DFT results

1. rhombohedral lanthanum cobaltate: MS-PBEl calculated direct band gap 0.784 eV [experiment: band gap = 0.6 eV (rhombohedral distorted perovskite)]
2. Sn2O3 (ditin trioxide) (space group P21/c), -2.25% equibiaxial strain in (001), other strain components zero: RS-DDH calculated direct band gap 2.540 eV